First-principles data

SrLaNi2O4 (I4/mmm) by r2SCAN meta-GGA -> calculated energy gap 0.00 eV
U<sub>3</sub>BN (Cmcm, #63) by r2SCAN+rVV10 -> calculated energy gap 0.00 eV
CsRu(PO<sub>4</sub>)<sub>2</sub> (P-3, #147) by r2SCANh -> calculated energy gap 1.85 eV
Ra<sub>7</sub>O<sub>4</sub>I<sub>6</sub> (C2/m, #12) by HSE06 hybrid DFT -> calculated energy gap 2.74 eV
lucabindiite (KAs<sub>4</sub>O<sub>6</sub>Cl) by DD-r2SCANH with spin-orbit coupling -> calculated energy gap 5.88 eV
Co<sub>3</sub>Ni intermetallic (Pmmn, #59) by r2SCAN meta-GGA -> calculated energy gap 0.00 eV
Li<sub>2</sub>MgZn intermetallic (F-43m, #216) by DFT (PBE) -> calculated energy gap 0.00 eV
aluminum chromium oxide (AlCrO<sub>3</sub>) (R3c, #161) by r2SCAN+rVV10 -> calculated energy gap 2.84 eV
Ba2LaOsO6 (R-3) by HSE06 hybrid DFT -> calculated energy gap 2.08 eV
KSb<sub>2</sub>Se<sub>4</sub> (P-1, #2) by HSE06 hybrid DFT -> calculated energy gap 1.61 eV
magnesium osmium hydride (Mg<sub>3</sub>OsH<sub>6</sub>) (Amm2, #38) by G0W0 with spin-orbit coupling -> calculated energy gap 2.49 eV
Ag3Al2Te4I (P1) by r2SCANh -> calculated energy gap 2.22 eV
lithium gallium aluminum oxide (Li<sub>2</sub>GaAlO<sub>4</sub>) (C222<sub>1</sub>, #20) by r2SCAN meta-GGA -> calculated energy gap 4.69 eV
IrTeBr (R3m, #160) by HSE06 hybrid DFT -> calculated energy gap 2.02 eV
Mg<sub>3</sub>TeO<sub>6</sub> (R-3, #148) by r2SCAN meta-GGA -> calculated energy gap 3.99 eV
YZrBSe (P6<sub>3</sub>mc, #186) by DFT (PBE) -> calculated energy gap 0.00 eV
KB4F13 (P1) by HSE06 hybrid DFT -> calculated energy gap 10.50 eV
rhodium molybdenum oxide (Rh<sub>2</sub>MoO<sub>6</sub>) (P4<sub>2</sub>/mnm, #136) by HSE06 hybrid DFT -> calculated energy gap 0.63 eV
SbAsS<sub>3</sub> (P2<sub>1</sub>/c, #14) by HSE06 hybrid DFT -> calculated energy gap 2.46 eV [expt.: SbAsS3 (amorphous): optical gap = 1.87 eV (film, 298 K, indirect allowed Tauc fit, after 532 nm laser illumination, optical transmission)]
Cd(OH)<sub>2</sub> (P-3m1, #164), start: HSE06 by GW (G0W0@HSE06) -> calculated energy gap 4.72 eV [expt.: Cd(OH)2 (P-3m1): band gap = 4.45 eV (nanostructure, 40 nm, optical absorption)]
RbAsCl<sub>6</sub> (R-3m, #166) by DD-r2SCANH with spin-orbit coupling -> calculated energy gap 2.93 eV
Dy2Tl (P63/mmc) by DFT (PBE) (remark: 4f levels left out) -> calculated energy gap 0.00 eV
CsCaBi intermetallic (P4/nmm, #129), start: HSE06 by GW (G0W0@HSE06) -> calculated energy gap 2.14 eV
Mn(CN)<sub>2</sub> (P-43m, #215) by HSE06 hybrid DFT -> calculated energy gap 5.14 eV
K<sub>2</sub>Si<sub>2</sub>O<sub>5</sub> (Cm, #8) by r2SCAN meta-GGA -> calculated energy gap 4.22 eV
PoI<sub>4</sub> (C2/c, #15) by HSE06 hybrid DFT -> calculated energy gap 2.26 eV
LuAl<sub>2</sub>SbTe<sub>6</sub> (Pm, #6) by r2SCAN+D3 -> calculated energy gap 0.93 eV
zinc gallium tin phosphide (Zn<sub>7</sub>Ga<sub>11</sub>Sn<sub>7</sub>P<sub>25</sub>) (P1, #1) by HSE06 hybrid DFT -> calculated energy gap 1.97 eV
calcium manganese nitride (Ca<sub>3</sub>MnN<sub>3</sub>) (P6<sub>3</sub>/m, #176) by r2SCAN meta-GGA -> calculated energy gap 0.27 eV
AgCuSiS<sub>3</sub> (Cc, #9) by r2SCANh -> calculated energy gap 2.16 eV
Ba2CdP2 (Cmc21) by DD-RSH-CAM with spin-orbit coupling -> calculated energy gap 1.49 eV
barium palladium oxide (BaPdO<sub>2</sub>) (Cmcm, #63) by HSE06 hybrid DFT -> calculated energy gap 1.89 eV